Simulation summary

InSbSeTe2, 2D sheet, +6% in-plane biaxial strain; HSE06@PBE (remark: doubtful); ionization energy 5.8 eV
ordered ZnSe0.5Te0.5 (No. 10), at the lattice parameters of Mn2SeTe; WC (remark: doubtful); DOS near E_F (about ±0.4 eV) 0.362 states/eV per atom
LaYCr2O6 (No. 146), under an applied pressure of 2.5 GPa; GGA-PBE; ΔV/V -1.557 %
ordered NaSbTe0.5Se1.5 (No. 6); GGA-PBEsol (remark: doubtful); orientationally averaged electronic relative permittivity ε_r,∞ 13.44; direction-averaged n(0) 3.667
ZnSiO3 (R32), +2% biaxial strain in the (0001) plane; GGA-PBE; mean atomic volume 9 Å3/atom; vs measured: unstrained ZnSiO3 (C2/c): volume 11.05 Å³/atom (diffraction)
Pt3PdGe2Si2 (No. 6); r²SCAN; mean atomic volume 16 Å3/atom
In5AlAs6 (Cm), +3% uniaxial strain along [100]; r²SCAN; E(ε) − E(0) 6.638 meV per atom; axial stress under uniaxial loading (tensile positive) 2.564 GPa
InGa2N2Sb (P3m1); PET-OMAD-S (machine-learned potential); compression modulus 83 GPa
ordered ZnS0.5Se0.5 (No. 156); r²SCAN; mean atomic volume 21 Å3/atom
ScGaO3 (No. 161), ε_[0001] = -3%, uniaxial; GW (G₀W₀@PBE); calculated electronic band gap 5.7 eV
HfVS4, sheet, +1% biaxial strain in its plane; RPBE; electron work function 6.0 eV
AlPO4 (I-4); GGA-PBEsol (remark: without LO-TO splitting); highest phonon wavenumber at q = 0 (without LO–TO splitting) 1090 cm⁻¹